Simulation summary

| crystal | symmetry | system | method | remark | result | lab value |
|---|---|---|---|---|---|---|
| GeO4Si | Cmmm | - | RPA@r²SCAN | - | formation energy from the elements -2.39 eV atom⁻¹ | - |
| PbSe2 (lead diselenide) | I4/mcm | under uniaxial strain of -1.5% in the [100] direction | optB88-vdW | - | volume 28.7 Å³ per atom | - |
| CsAg2F3 | Immm | - | SevenNet-0+D3(BJ) (machine-learned potential) | - | lowest zone-center optical phonon frequency (negative if imaginary) 25.57 cm⁻¹ | - |
| Mg2S3TeZn2 | Amm2 | under uniaxial strain of -2.4% in the [010] direction | PBEsol | - | calculated E_g 0.98 eV | - |
| CsHgNaO2 | I4mm | - | PBEsol | - | volume 23.5 Å³ per atom | - |
| 33R-silicon carbide | - | (0001)-plane biaxial strain: +1.5% | PBEsol | - | low-frequency dielectric constant 10.8 | unstrained SiC (phase not stated): static permittivity 9.72 (single crystal, infrared Lorentz oscillator parameter) |
| AgAsCaO4 | Cmcm | - | PBEsol | doubtful | average lattice thermal conductivity at 300 K 2.689 W/m-K; mean phonon thermal conductivity κ_ph at 300 K, excluding phonon-isotope scattering 2.695 W/m-K | - |
| AsCTi2 | R-3m | - | MS-PBEl | - | density of states within about 0.2 eV of the Fermi energy 0.629 states/eV per atom; average band velocity magnitude at E_F 3.413 10⁵ m/s; total energy with respect to the P63/mmc structure 96.76 meV atom⁻¹ | - |
| Al2BGaSb4 | R3m | - | r2SCAN | - | density of states within about 0.2 eV of the Fermi energy 0.031 states/eV per atom | - |
| HfS2Se4Zr2 | P3m1 | - | r²SCAN+rVV10 | - | average electron effective mass 0.54 m₀ | - |
| NOS2 | P-1 | under an applied pressure of 4 GPa | rVV10 | without LO-TO splitting | highest-frequency Γ mode without LO–TO splitting 1098 cm⁻¹ | - |
| Ba2AlBiO6 | Fm-3m | - | TM | - | calculated E_g 0.00 eV | - |
| MoNbPt6 | P-6m2 | - | HSE06 | - | volume 15.3 Å³ per atom | - |
| Cd6SeTe5 | Cm | (010)-plane biaxial strain: +2.25% | PBEsol | - | strain energy E_s 6.716 meV atom⁻¹; average of the two in-plane principal stresses (tension taken as positive) 1.452 GPa | - |
| Ag2As2BrH6I | Pm | - | r2SCAN | doubtful | directionally averaged hole effective mass (harmonic mean) 1.181 m₀ | - |
| AlAs3Ga4Sb2 | R3m | - | PBEsol | without LO-TO splitting | highest-frequency Γ mode without LO–TO splitting 357 cm⁻¹ | - |
| ilmenite-type ZnSiO3 | R-3 | -1.5% uniaxial strain along [1-100] | MS1 | doubtful: the cell isn't fully relaxed | volume 9.1 Å³ per atom | unstrained ZnSiO3 (C2/c): volume 11.05 Å³/atom (diffraction) |
| Ga2N2SbTi3 | P3m1 | - | r2SCAN | - | formation energy from the elements -0.86 eV atom⁻¹ | - |
| S4Sc2Ti | Cmmm | - | HSE06 | - | compression modulus 82 GPa | - |
| BiIn2Se | R-3m | lattice fixed to that of In2BiTe | r2SCAN | - | density of states within about 0.2 eV of the Fermi energy 0.424 states/eV per atom; average band velocity magnitude at E_F 8.104 10⁵ m/s | - |
| SSe2Sn5Te2 | I4mm | - | HSE06 | - | mass density 5.883 g/cm3; avg. NN distance r_NN 2.847 angstrom; lattice parameter a 4.339 angstrom; lattice constant c 31.14 angstrom; mean bond length between the Sn site and its 6 nearest neighbours 3.093 angstrom | - |
| CoGe | Pnma | - | LDA | doubtful: it includes the strain energy of another functional's geometry | formation energy from the elements -0.26 eV atom⁻¹ | - |
| AuPd2 | I4/mmm | - | PET-OMat-S (machine-learned potential) | - | volume 16.1 Å³ per atom | - |
| Ga2Hf2La | I4/mmm | - | LDA | - | calculated E_g 0.00 eV | - |
| AlAu3Zn2 | Cmmm | under an applied pressure of 5 GPa | r2SCAN | without LO-TO splitting | highest-frequency Γ mode without LO–TO splitting 270 cm⁻¹ | - |
| AgGaHg2S4 | I-42m | - | LDA | - | lowest zone-center optical phonon frequency (negative if imaginary) 27.81 cm⁻¹ | - |
| Na2BeGeSe3S | P1 | - | PBEsol | - | highest Γ-point phonon frequency of the simulation cell 546.1 cm⁻¹; ΔE_mix vs. I-4 Na2BeGeSe4 and I-4 Na2BeGeS4 0.611 meV atom⁻¹; directionally averaged hole effective mass (harmonic mean) 0.514 m₀ | - |
| Ag3Mg2Sc2 | R-3m | - | PBEsol | - | volume 20.1 Å³ per atom | - |
| Ge2Si2Sn | Cm | - | HSE06 | - | directionally averaged hole effective mass (harmonic mean) 0.135 m₀; ΔE_mix vs. C2/m SnSi4 and C2/m SnGe4 12.68 meV atom⁻¹ | - |
| SrBe2PAs | I4mm | - | PET-OMAD-S (machine-learned potential) | without LO-TO splitting | highest-frequency Γ mode without LO–TO splitting 533 cm⁻¹ | - |
| SrTiF5 | C2/c | at 6 GPa | LDA | - | magnetic moment per atom 0.14 Bohr magnetons per atom | - |
| CaMgN2Rh2 | Fmmm | - | PBEsol | - | volume 14.2 Å³ per atom | - |